{"compound": "yttrium oxide iodide", "space_group": "R-3m", "method": "r²SCAN+D3(BJ)", "lattice constant a [Å]": 3.904, "lattice constant c [Å]": 32.03, "density [g/cm³]": 5.463, "mean distance to the nearest neighbour [Å]": 2.539, "mean distance from I to its 3 nearest neighbours [Å]": 3.128}
{"compound": "IBr3", "space_group": "P-1", "system": "under 1 GPa pressure", "method": "HSE06+D3", "lattice constant a [Å]": 5.604, "lattice constant b [Å]": 6.076, "lattice constant c [Å]": 8.618, "density [g/cm³]": 4.498, "mean distance to the nearest neighbour [Å]": 2.601, "shortest distance from Br to its first shell of neighbours [Å]": 2.511}
{"compound": "HfTeSe", "space_group": "C2/m", "method": "r²SCAN+D3(BJ)", "lattice constant a [Å]": 14.51, "lattice constant b [Å]": 3.871, "lattice constant c [Å]": 6.681, "density [g/cm³]": 7.534, "mean distance to the nearest neighbour [Å]": 2.736, "β of the conventional cell [°]": 115.2}
{"compound": "Fe3Rh4Ge", "space_group": "P4/mmm", "system": "under 8 GPa pressure", "method": "r2SCAN", "lattice constant a [Å]": 4.066, "lattice constant c [Å]": 6.291, "density [g/cm³]": 10.41, "mean distance to the nearest neighbour [Å]": 2.555, "mean distance from the Rh site to its 8 nearest neighbours [Å]": 2.571}
{"compound": "BaYAgSSe2", "space_group": "Cmcm", "method": "r2SCAN", "lattice constant a [Å]": 4.241, "lattice constant b [Å]": 14.06, "lattice constant c [Å]": 10.50, "density [g/cm³]": 5.562, "mean distance to the nearest neighbour [Å]": 2.719}
{"compound": "Na2LiRhCl6", "space_group": "R3", "method": "r2SCAN", "lattice constant a [Å]": 6.438, "lattice constant c [Å]": 19.75, "density [g/cm³]": 2.589, "mean distance to the nearest neighbour [Å]": 2.458, "shortest distance from Cl to its first shell of neighbours [Å]": 2.366, "longest distance from Cl to its first shell of neighbours [Å]": 2.826}
{"compound": "B1 potassium fluoride", "system": "under biaxial strain of +0.8% in the (111) plane", "method": "HSE06", "lattice constant a [Å]": 5.393, "density [g/cm³]": 2.461, "mean distance to the nearest neighbour [Å]": 2.696, "shortest distance from F to its first shell of neighbours [Å]": 2.696, "longest distance from F to its first shell of neighbours [Å]": 2.696, "strain normal to the (111) plane [%]": -0.753, "expt.": "unstrained KF (Fm-3m): a = 5.33 Å; unstrained KF (NaCl type, Fm-3m): density = 2.481 g/cm³ (293 K)"}
{"compound": "Ga3AlN4", "space_group": "Pmm2", "method": "r2SCAN", "lattice constant a [Å]": 3.158, "lattice constant b [Å]": 6.317, "lattice constant c [Å]": 4.463, "density [g/cm³]": 5.449, "mean distance to the nearest neighbour [Å]": 1.916, "mean distance from N to its 4 nearest neighbours [Å]": 1.934}
{"compound": "K2Na2TiTe4", "space_group": "C222", "system": "+1% biaxial strain in the (100) plane", "method": "HSE06", "lattice constant a [Å]": 7.000, "lattice constant b [Å]": 14.87, "lattice constant c [Å]": 7.368, "density [g/cm³]": 2.955, "mean distance to the nearest neighbour [Å]": 2.938, "shortest distance from Na to its first shell of neighbours [Å]": 3.029}
{"compound": "RuCo2Ni2", "space_group": "R-3m", "system": "under biaxial strain of +1.6% in the (0001) plane", "method": "r2SCAN", "lattice constant a [Å]": 2.576, "lattice constant c [Å]": 30.38, "density [g/cm³]": 9.593, "mean distance to the nearest neighbour [Å]": 2.487, "shortest distance from Ru to its first shell of neighbours [Å]": 2.574, "longest distance from Ru to its first shell of neighbours [Å]": 2.576}
{"compound": "ZrSe2Br2", "space_group": "C2/m", "system": "under biaxial strain of -1.2% in the (001) plane", "method": "HSE06+D3", "lattice constant a [Å]": 6.703, "lattice constant b [Å]": 12.28, "lattice constant c [Å]": 7.285, "density [g/cm³]": 4.864, "mean distance to the nearest neighbour [Å]": 2.545, "shortest distance from Zr to its first shell of neighbours [Å]": 2.703}
{"compound": "Mg2C3", "space_group": "C2/m", "method": "r2SCAN", "lattice constant a [Å]": 4.774, "lattice constant b [Å]": 4.678, "lattice constant c [Å]": 5.011, "density [g/cm³]": 2.592, "mean distance to the nearest neighbour [Å]": 1.687, "β of the conventional cell [°]": 104.3, "expt.": "a = 4.831, b = 4.7 Å (synchrotron powder X-ray diffraction, on the paper's own axes), density = 2.58 g/cm³ (β, monoclinic)"}